[r2SCAN+rVV10] HgCr₂O₄ in I4₁/amd, -3% biaxial strain parallel to (100): largest on-site spin moment = 2.407 μ_B [experiment: HgCr2O4 (Fd-3m): ordered moment 1.74 μB (for Cr, assuming a single magnetic phase, at a low temperature, by neutron diffraction, on a polycrystal)]
[PBEsol] Tl₂MnSiS₄ in I4̄2m, at the lattice parameters of Tl₂MnSiSe₄: largest on-site spin moment = 4.221 μ_B
[HSEsol] VSn₂PtSe₈ in P3m1, +1.6% [0001] uniaxial strain: largest on-site spin moment = 1.531 μ_B
[r2SCAN+rVV10] Na2IrF6 in P-31m: largest on-site spin moment = 0.603 μ_B
[HSE06] GaCoF6 in R-3, +1.5% uniaxial strain along [0001]: largest on-site spin moment = 3.343 μ_B
[PBEsol] KFeSe2 in C2/c, -1.5% biaxial strain in the (001) plane: largest on-site spin moment = 2.675 μ_B, strain energy Es = 1.650 meV per atom, avg. in-plane stress (+ = tension) = -0.639 GPa [experiment: unstrained KFeSe2 (C2/c): ordered moment 3 μB (for Fe, give or take 0.2)]
[HSE06] RuCoO₃ in R3̄: largest on-site spin moment = 0.867 μ_B
[r2SCAN] TiMnCrO₆ in P312, sheared by +3.6% between the [0001] and [11̄00] axes (remark: not the ground state): largest on-site spin moment = 2.784 μ_B
[PBEsol] Pu₂SOF₂ in P4̄m2, P4̄m2-ordered, unlike-pair fraction 33%: largest on-site spin moment = 4.527 μ_B
[HSE12s] Hf₂FeN in P6₃/mmc: largest on-site spin moment = 2.568 μ_B
[LDA] SrV₂O₅ in Pmmn: largest on-site spin moment = 0.820 μ_B
[N12-SX] Ba₂Fe₁₃O₂₂ in Cmce: largest on-site spin moment = 4.166 μ_B
[TASK] CsCuF₃ in P4/mbm: largest on-site spin moment = 0.015 μ_B
[r2SCAN+rVV10] Cs₂MnF₄ in I4/mmm: largest on-site spin moment = 4.374 μ_B
[HSE06] β-Pu₂O₃: largest on-site spin moment = 4.241 μ_B [experiment: ordered moment 0.6 μB (powder, for Pu, neutron diffraction below the Neel temperature of 19 K)]
[B1WC] CdVF₆ in Fm3̄m, FM state: largest on-site spin moment = 0.971 μ_B
[HSE06] cubic perovskite SrFeO3 in Pm-3m, spins up-up-down: largest on-site spin moment = 3.513 μ_B [experiment: SrFeO3 (cubic perovskite, Pm-3m): ordered moment 2.96 μB (single crystal, for Fe, 2 K, single-crystal neutron diffraction)]
[HSE06+D3(BJ)] Ti2VS4Te2 in P3m1, on the lattice of W2VS4Te2: largest on-site spin moment = 1.062 μ_B
[r2SCAN] Mn₃WO₆ in R3̄, -0.5% [112̄0] uniaxial strain (remark: not the ground state): largest on-site spin moment = 4.492 μ_B, strain energy Es = 0.138 meV per atom, uniaxial stress (+ tensile, − compressive) = -0.677 GPa [experiment: unstrained Mn3WO6 (Ni3TeO6-type, R3): ordered moment 4.4 μB (for Mn, 5 K, neutron powder diffraction)]
[MS-B86bl] C₁₂H₈Br₂CuN₄ in P1̄: largest on-site spin moment = 0.546 μ_B
[TM] Cr₂OSBr₂ in Pmmn, at 0.5 GPa: largest on-site spin moment = 2.979 μ_B
[SCAN] CrSbO₄ in Cmmm: largest on-site spin moment = 2.823 μ_B
[PBEsol] MnZnGa₄O₈ in F4̄3m: largest on-site spin moment = 4.357 μ_B
[r2SCAN] MnSO4 in Cmcm, -3.6% biaxial strain in the (001) plane, other dimensions held: largest on-site spin moment = 4.197 μ_B, strain energy Es = 19.62 meV per atom, avg. in-plane stress (+ = tension) = -7.780 GPa [experiment: MnSO4 (Cmcm): ordered moment 4.8 μB (for Mn, at 4.2 K, by neutron diffraction, on a polycrystal)]